Calculated properties

| Crystal | Space group | Case | Functional | Remark | Result | expt. |
|---|---|---|---|---|---|---|
| WN2 | #181 | (10-10) face | r2SCAN | may be polar | E_surf 1.94 J/m2 | - |
| FeCoP | F-43m | (210) surface | r2SCAN | - | E_surf 1.92 J/m2 | - |
| InSnBr4 | C2/m | - | r2SCAN | - | incompressibility 9 GPa | - |
| ZnMo2O4 | Fd-3m | - | r2SCAN+U | - | calculated band gap 2.44 eV | - |
| SrMgSbF | #129 | - | r2SCAN | - | mean atomic volume 23.5 Å³ per atom | - |
| Fe3GaGe2 | #191 | (20-21) face | r2SCAN | - | E_surf 1.58 J/m2 | - |
| Mn3In3TiSbO12 | #146 | - | r2SCAN+U | - | density 6.10 g cm⁻³; formation energy with respect to competing phases 36 meV atom⁻¹ | - |
| MgBeTe2 | I-42d | - | r2SCAN | - | electronic contribution to the dielectric constant from r2SCAN 5.96 | - |
| Rb2MgO2 | I-42d | - | HSE06 | - | ΔEf -1.50 eV per atom | - |
| Cd6SnO8 | #225 | - | HSE06 | - | calculated band gap 1.44 eV | - |
| CoZrSe | #129 | - | r2SCAN+rVV10 | - | density 6.87 g cm⁻³; formation energy with respect to competing phases 359 meV atom⁻¹; crystal binding energy relative to isolated atoms 5.26 eV per atom; DOS at the Fermi level 0.52 per eV per atom | - |
| SrCuSF | #129 | - | HSEsol | - | calculated band gap 2.90 eV | band gap 3.1 eV |
| GdIn23As8Se24 | #8 | - | r2SCAN+rVV10 | - | mean atomic volume 29.4 Å³ per atom | - |
| Ta2O5 | #12 | - | r2SCAN | - | incompressibility 216 GPa | - |
| BiSb4Te2 | #164 | - | r2SCAN+D4 | - | ΔEf -0.11 eV per atom | - |
| ZnTlGaSb2 | #100 | no spin | r2SCAN+rVV10 | - | G-modulus 24.8 GPa; modulus of elasticity in tension 64 GPa | - |
| PtAg | #187 | - | PBEsol | - | magnetic moment 0.00 Bohr magnetons per atom | - |
| Ba2As2O7 | #2 | - | HSE06 with spin-orbit coupling where it matters, over all directions | - | conduction-band effective mass 0.49 m₀ | - |
| TiTa3Si2 | F222 | - | r2SCAN | - | mean atomic volume 15.9 Å³ per atom | - |
| ZrNbGaGe3 | #5 | (010) face | r2SCAN | - | E_surf 1.63 J/m2 | - |
| KHf2GeTe2 | P63/mmc | - | r2SCAN+rVV10 | - | mean atomic volume 26.4 Å³ per atom | - |
| MoGeSi | #107 | - | r2SCAN | - | ΔEf -0.26 eV per atom | - |
| NiMo2O7 | #4 | - | r2SCAN+U | - | largest atomic magnetic moment 1.70 Bohr magnetons; magnetisation μ0M 0.00 T; FM stabilisation energy against the most favourable competing order -1 meV per magnetic atom | - |
| Ti3Te2S4 | #166 | - | r2SCAN+rVV10 | - | mean atomic volume 21.8 Å³ per atom | - |